Computed values

| Formula | Space group | Case | Method | Cell volume per atom [A^3/atom] | measured |
|---|---|---|---|---|---|
| tetragonal HgInAlTe<sub>4</sub> | I-4, #82 | - | HISS+SOC | 34.1 | - |
| hexagonal BaPtSe | P6<sub>3</sub>/mmc, #194 | - | r2SCAN meta-GGA | 25.8 | - |
| trigonal HfPtS<sub>2</sub>Se<sub>2</sub> | P-3m1, #164 | - | BEEF-vdW | 24.9 | - |
| Cu3Al | P63/mmc | - | DFT (PBEsol) | 12.0 | - |
| tetragonal LaPd<sub>2</sub>GeSi | I4mm, #107 | - | SevenNet-l3i5 (machine-learned potential) | 19.2 | - |
| tetragonal HfAu<sub>4</sub>Al<sub>3</sub> | P4/mmm, #123 | - | DFT (PBEsol) | 16.7 | - |
| cubic Ti<sub>6</sub>Al<sub>2</sub>C | Fm-3m, #225 | - | DFT (PBEsol) | 15.1 | - |
| tetragonal Zr<sub>2</sub>As | I4/mmm, #139 | uniaxial [001] strain of -2% | HSE06 hybrid DFT | 19.3 | - |
| triclinic Ta<sub>4</sub>As<sub>5</sub>P<sub>3</sub> | P1, #1 | - | DFT (PBEsol) | 16.9 | - |
| tetragonal Hf<sub>4</sub>ZrRh | P4/mmm, #123 | - | HSE06 hybrid DFT | 20.9 | - |
| tetragonal Sr<sub>4</sub>GeS<sub>5</sub> | I4, #79 | P = 2 GPa | HSE12s | 25.4 | - |
| tetragonal magnesium indium sulfide (MgIn<sub>2</sub>S<sub>4</sub>) | P-42m, #111 | - | r2SCAN meta-GGA | 25.3 | MgIn2S4 (Fd-3m): volume 21.80 Å³/atom (diffraction) |
| Cs3AuC4N4 | R3c | - | r2SCAN meta-GGA | 25.4 | - |
| rhombohedral Hf<sub>3</sub>Si<sub>4</sub>C<sub>7</sub> | R3m, #160 | - | r²SCAN+rVV10+SOC | 12.6 | - |
| rhombohedral MgHg<sub>3</sub>S<sub>2</sub>Te<sub>2</sub> | R3m, #160 | - | DFT-LDA | 28.7 | - |
| Ba3CaSi8 | R32 | - | MACE-MPA-0 (machine-learned potential) | 24.4 | - |
| tetragonal Ca<sub>2</sub>WSeO<sub>8</sub> | I-4, #82 | - | PET-OMAD-S (machine-learned potential) | 12.5 | - |
| rhombohedral BiAsSe<sub>3</sub> | R3m, #160 | P = 3 GPa | r²SCAN+D3(BJ) | 24.2 | - |
| CsVN2 | Fd-3m | - | PET-OMAD-S (machine-learned potential) | 17.7 | - |
| hexagonal NiGaO<sub>3</sub> | P6<sub>3</sub>/mmc, #194 | (11-20) biaxial strain, ε = -0.5% | r2SCAN meta-GGA | 9.9 | - |
| cubic Y<sub>3</sub>AlN | Pm-3m, #221 | - | HISS | 21.5 | - |
| orthorhombic Pt<sub>5</sub>NiSi<sub>3</sub> | Amm2, #38 | - | PET-OMat-S (machine-learned potential) | 14.3 | - |
| ordered In$_{0.25}$Ga$_{0.25}$Al$_{0.5}$P$_{0.5}$Sb$_{0.5}$ | P2, #3 | under biaxial strain of +2.4% in the (001) plane | PET-OMat-S (machine-learned potential) | 27.2 | - |
| hexagonal close-packed ruthenium | - | uniaxial [11-20] strain of +1.5% | GFN1-xTB (tight binding) | 14.2 | unstrained Ru (P63/mmc): volume 13.55 Å³/atom (diffraction) |
| orthorhombic Li<sub>3</sub>Sc<sub>3</sub>Ag<sub>3</sub>Al<sub>2</sub>Ga | Imm2, #44 | (001) biaxial strain, ε = -0.5% | r2SCAN meta-GGA | 16.6 | - |
| rhombohedral BAl<sub>4</sub>AsSb<sub>4</sub> | R3m, #160 | - | PET-OMAD-S (machine-learned potential) | 26.0 | - |
| monoclinic CH<sub>5</sub>NO<sub>2</sub> | Pc, #7 | P = 3 GPa | DFT-LDA | 7.0 | - |
| monoclinic Pt<sub>6</sub>Cd<sub>3</sub>Ag | Pm, #6 | - | r2SCAN meta-GGA | 16.4 | - |
| tetragonal Ga<sub>3</sub>In<sub>2</sub>Bi<sub>5</sub> | I-4m2, #119 | (100) biaxial strain, ε = +1.6% | DFT-LDA | 33.6 | - |
| rhombohedral WNbS<sub>2</sub>Se<sub>2</sub> | R3m, #160 | - | DFT-LDA | 18.7 | - |
| monoclinic nickel trialuminide (NiAl<sub>3</sub>) | C2/m, #12 | uniaxial [100] strain of +1% | DFT (PBEsol) | 13.9 | - |
| LaMoN3 | Pmc21 | -1.6% uniaxial strain along [010] | DFT (PBEsol) | 12.7 | - |